{"formula": "Be4Cd3S6Se", "sg": "R3m", "xc": "DFT-r2SCAN", "hole conductivity effective mass (directional harmonic mean) [m_0]": 0.690}
{"formula": "PtSrAs", "sg": "P-6m2", "xc": "WC", "density of states N(E) averaged over approximately E_F ± 0.2 eV [states/eV per atom]": 0.497, "mean carrier speed at the Fermi energy [10⁵ m/s]": 5.834}
{"formula": "Al3VO4Cl4", "sg": "Fmm2", "xc": "BEEF-vdW", "largest local spin magnetic moment μ_spin [Bohr magnetons]": 1.843}
{"formula": "InK4Br5", "sg": "I4/m", "xc": "SCAN0", "calculated VBM–CBM gap [eV]": 4.66}
{"formula": "Sn2CdPbSe4", "sg": "C2/m", "case": "-1.5% isotropic strain within the (010) plane", "xc": "DSH+SOC", "calculated VBM–CBM gap [eV]": 0.43}
{"formula": "V2TaZrGe2", "sg": "P4mm", "xc": "r2SCAN-L", "cell volume per atom [Å3/atom]": 16.0}
{"formula": "KAgCdSeS", "sg": "P-1", "xc": "DFT (LDA)", "remark": "doubtful: it includes the strain energy of another functional's geometry", "alloy formation enthalpy from the P2/c parent compounds KAgCdSe2 and KAgCdS2 [meV/atom]": -0.374}
{"formula": "half-Heusler PtScSb", "case": "-1% isotropic strain within the (110) plane", "xc": "DFT-PBEsol", "calculated lowest direct band-gap energy E_dir [eV]": 0.927}
{"formula": "CSi3", "sg": "R-3m", "xc": "DFT-HSE06", "density of states N(E) averaged over approximately E_F ± 0.2 eV [states/eV per atom]": 0.130}
{"formula": "Rh6Zr2B", "sg": "Fm-3m", "xc": "DFT-r2SCAN", "density of states N(E) averaged over approximately E_F ± 0.2 eV [states/eV per atom]": 0.638}
{"formula": "CdHgZn2S4", "sg": "P3m1", "xc": "DFT-PBEsol", "remark": "doubtful", "static dielectric constant ε_0": 11.4}
{"formula": "AuCaH3", "sg": "R3m", "xc": "HSE12s", "cell volume per atom [Å3/atom]": 12.9}
{"formula": "In4PBi3", "sg": "P-43m", "xc": "SG4", "remark": "without LO-TO splitting", "highest Γ-point phonon frequency [1/cm]": 264}
{"formula": "NiSrGe3", "sg": "I4mm", "xc": "DFT-PBEsol", "ρ(300 K) [micro-ohm cm]": 17.9}
{"formula": "ScBa2O3", "sg": "Immm", "case": "uniaxially strained by +1.5% along [001]", "xc": "DFT-PBEsol", "remark": "without LO-TO splitting", "highest Γ-point phonon frequency [1/cm]": 456}
{"formula": "TiScMg", "sg": "P4/nmm", "xc": "DFT-HSE06", "heat of formation [eV atom⁻¹]": 0.04}
{"formula": "NaAlSe2", "sg": "R-3m", "experiment": "NaAlSe2 (C2/c): volume 24.88 Å³/atom (diffraction)", "xc": "MACE-MPA-0 (machine-learned potential)", "cell volume per atom [Å3/atom]": 21.1}
{"formula": "Al3CuZr3Si2", "sg": "P-62m", "xc": "DFT-PBEsol", "lowest optical phonon frequency at Γ (imaginary shown as negative) [1/cm]": 129.9}
{"formula": "Sr3SiO", "sg": "Imma", "xc": "MACE-MPA-0 (machine-learned potential)", "G_H [GPa]": 31.83, "E_Hill [GPa]": 78.83, "maximum phonon frequency at Γ (simulation cell) [1/cm]": 310.3, "ν_VRH": 0.238, "polycrystalline longitudinal sound velocity [km/s]": 4.822, "isotropic aggregate V_S [km/s]": 2.826}
{"formula": "wurtz-stannite CdCu2SiS4", "experiment": "band gap 2.45 eV (orthorhombic)", "xc": "SOGGA11", "calculated VBM–CBM gap [eV]": 1.08}
{"formula": "VSe2", "sg": "P42/mnm", "xc": "DFT (LDA)", "net magnetic moment μ [μ_B/atom]": 0.00}
{"formula": "AlTlZnSe3Te", "sg": "P1", "xc": "B3LYP", "calculated lowest direct band-gap energy E_dir [eV]": 1.631}
{"formula": "OsVLiGe", "sg": "F-43m", "xc": "SCAN", "cell volume per atom [Å3/atom]": 12.8}
{"formula": "Ga2Au3Dy", "sg": "P6/mmm", "xc": "DFT-r2SCAN", "remark": "doubtful", "density of states N(E) averaged over approximately E_F ± 0.2 eV [states/eV per atom]": 1.196, "spin polarisation of the electronic states near the Fermi level [%]": -65.96}
{"formula": "Ni2AuAgSr2Si4", "sg": "C222", "xc": "SevenNet-l3i5 (machine-learned potential)", "heat of formation [eV atom⁻¹]": -0.41}
{"formula": "PtGaGe", "sg": "F-43m", "xc": "DFT-HSE06", "density of states N(E) averaged over approximately E_F ± 0.4 eV [states/eV per atom]": 0.264}
{"formula": "Ni4SiAs3", "sg": "P-6m2", "xc": "PET-OMat-S (machine-learned potential)", "K_0 [GPa]": 142}
{"formula": "SnHgYb", "sg": "P63mc", "xc": "DFT-r2SCAN", "remark": "without LO-TO splitting", "highest Γ-point phonon frequency [1/cm]": 138}
{"formula": "ordered Hg0.4Mg0.6S", "sg": "R3m", "xc": "PET-OMat-S (machine-learned potential)", "K_0 [GPa]": 53}
{"formula": "WCaBa2O6", "sg": "C2/m", "xc": "DFT-r2SCAN", "static dielectric constant ε_0": 26.1}
{"formula": "Sr3AsP", "sg": "Pmmn", "xc": "GW (G₀W₀@r2SCAN)", "calculated lowest direct band-gap energy E_dir [eV]": 1.650}
{"formula": "ordered Sc0.5In0.5N", "sg": "Pmn21", "xc": "PET-MAD-S 1.6 (machine-learned potential)", "lowest optical phonon frequency at Γ (imaginary shown as negative) [1/cm]": 98.62}